DFT results

HSE06 gives V<sub>5</sub>Mo<sub>2</sub> (I4/mmm) a cell volume per atom of 13.6 Å3/atom.

HSE06 predicts that GdSiO (C2/m) (under uniaxial strain of +2% in the [11-20] direction, other dimensions fixed) has a magnetic moment of 0.00 μ_B/atom.

PBEsol gives NaLaVO<sub>4</sub> (P4/nmm) (remark: not the ground state) an electronic density of states near the Fermi level (within about 0.4 eV) of 0.473 states/eV per atom, a spin polarization P close to the Fermi level of 64.04 %, a polycrystalline shear modulus in the Voigt-Reuss-Hill approximation of 49.17 GPa, a Young's modulus E in the Hill approximation of 130.1 GPa, an elastic modulus C<sub>11</sub> of 197.6 GPa and an elastic modulus C<sub>12</sub> of 90.19 GPa.

r2SCAN gives Au5Pt (P4/mmm) a lowest q = 0 optical phonon frequency ν<sub>opt</sub> (minus sign if imaginary) of 35.08 1/cm.

PBEsol predicts that Ge<sub>2</sub>BiGaSe<sub>5</sub> (Cm) (using the Ge<sub>2</sub>BiSbSe<sub>5</sub> cell parameters) (remark: without LO-TO splitting) has a maximum zone-center phonon frequency (no LO-TO splitting) of 226 1/cm.

PBEsol gives fergusonite LaNbO<sub>4</sub> (C2/c) (+2% (010) biaxial strain, out-of-plane dimension fixed) a calculated E<sub>g</sub> of 3.64 eV. When LaNbO4 (C2/c) is measured, the optical gap is 4.35 eV (from a fit that allows for excitons, at an unstated temperature, by diffuse reflectance, on a powder).

PBEsol gives Ta<sub>4</sub>Cr<sub>3</sub> (P6/mmm) (+1.2% [0001] uniaxial strain) a cell volume per atom of 15.2 Å3/atom.

PET-OMAD-S (machine-learned potential) predicts that KNa<sub>2</sub>Au<sub>3</sub>SbP (R3m) has a cell volume per atom of 24.2 Å3/atom.

PBEsol predicts that SrMg<sub>2</sub>Si<sub>2</sub>O<sub>7</sub> (Imm2) (remark: doubtful) has a m<sub>h</sub>* (harmonic average over directions) of 3.332 m₀.

LDA predicts that NiPd<sub>3</sub>O<sub>4</sub> (Fmmm) (remark: doubtful: it includes the strain energy of another functional's geometry) has a formation energy from the elements of -0.76 eV atom⁻¹.

rVV10 predicts that HfZr<sub>2</sub>S<sub>3</sub>Se<sub>3</sub> (P3m1) has an electron effective mass m* of 0.62 m₀.

HSE06 gives RbLiPdF<sub>6</sub> (P312) a calculated E<sub>g</sub> of 4.57 eV.

r2SCAN predicts that Pt2AuZn3 (P4/mmm) (at 3 GPa) (remark: without LO-TO splitting) has a maximum zone-center phonon frequency (no LO-TO splitting) of 215 1/cm.

r2SCAN+rVV10 predicts that Cs<sub>2</sub>Hg<sub>3</sub>Pb<sub>2</sub>S<sub>8</sub> (P-1) has an electron effective mass m* of 0.49 m₀.

GAM gives Zn<sub>4</sub>Al (Cmmm) (using the Au<sub>4</sub>Al cell parameters) a calculated E<sub>g</sub> of 0.00 eV.

MACE-MPA-0 (machine-learned potential) predicts that In3Al2P2As3 (Imm2) (+1.5% shear strain between [100] and [001]) (remark: without LO-TO splitting) has a maximum zone-center phonon frequency (no LO-TO splitting) of 376 1/cm.

PET-MAD-S 1.6 (machine-learned potential) gives Nb<sub>2</sub>Rh<sub>4</sub>ZnHg (Cmmm) (remark: doubtful: it relaxed to a cell whose proportions differ from the given one's by over 8%) a cell volume per atom of 15.4 Å3/atom.

r2SCAN+rVV10 gives wurtzite MgSe (P63mc) (-4.5% biaxial strain in the (10-10) plane) a calculated lowest direct bandgap of 3.268 eV. As measured, unstrained MgSe (zinc blende, F-43m) has a band gap of 4.05 eV (300 K).

PBEsol+D3 gives BSi<sub>2</sub>Sb (I-42d) (using the BSi<sub>2</sub>As cell parameters) an electronic density of states near the Fermi level (within about 0.2 eV) of 0.090 states/eV per atom.

PBEsol gives Sr<sub>4</sub>Sb<sub>2</sub>O (I4mm) (remark: doubtful) an ε(0) of 23.5.

MACE-MPA-0 (machine-learned potential) predicts that Ta<sub>2</sub>Ru<sub>3</sub>IrAl<sub>2</sub> (P4mm) has a K<sub>0</sub> of 261 GPa.

HSE06 predicts that SiGeSb (P-3m1) has a formation energy from the elements of 0.26 eV atom⁻¹.

mBEEF predicts that TiAuB (P-3m1) has a formation energy from the elements of -0.68 eV atom⁻¹.

PET-OMat-S (machine-learned potential) predicts that Ag<sub>3</sub>TaSSe<sub>3</sub> (R3m) (-0.75% biaxial strain parallel to (0001)) has a cell volume per atom of 30.0 Å3/atom.

PET-OMat-S (machine-learned potential) predicts that MgBi<sub>2</sub>O<sub>6</sub> (P4<sub>2</sub>/mnm) (+1% (001) biaxial strain, out-of-plane dimension fixed) (remark: without LO-TO splitting) has a maximum zone-center phonon frequency (no LO-TO splitting) of 602 1/cm.

PBEsol predicts that PbSiAs<sub>2</sub> (I-42d) (remark: without LO-TO splitting) has a maximum zone-center phonon frequency (no LO-TO splitting) of 397 1/cm.

PBEsol gives GaAl<sub>3</sub>PAs<sub>3</sub> (Pm) a K<sub>0</sub> of 75 GPa.

HSE06 gives WGeSi (P4/mmm) an electronic density of states near the Fermi level (within about 0.2 eV) of 0.074 states/eV per atom.

r2SCAN predicts that Mg<sub>3</sub>NF<sub>3</sub> (Pm-3m) has an a-axis lattice constant of 4.193 Å, a density of 3.243 g/cc and a mean nearest-neighbor separation of 2.096 Å. Measurements on Mg3NF3 (Pm-3m) find a = 4.216 Å (cubic, powder X-ray diffraction) and a density of 3.18 g/cm³ (cubic, X-ray density, powder X-ray diffraction).

PBEsol predicts that cubic CdTe has a cell volume per atom of 34.2 Å3/atom. As measured, it has a volume of 34.01 Å³/atom (diffraction).

r2SCAN gives WMoIrNi (Pmmm) (remark: without LO-TO splitting) a maximum zone-center phonon frequency (no LO-TO splitting) of 222 1/cm.

optB88-vdW gives WAlS4 (Cmmm) (+1.8% shear strain between [100] and [001]) an electronic density of states near the Fermi level (within about 0.2 eV) of 0.598 states/eV per atom, an E<sub>strained</sub> − E<sub>unstrained</sub> of 1.200 meV atom⁻¹ and a tangential stress of 1.101 GPa.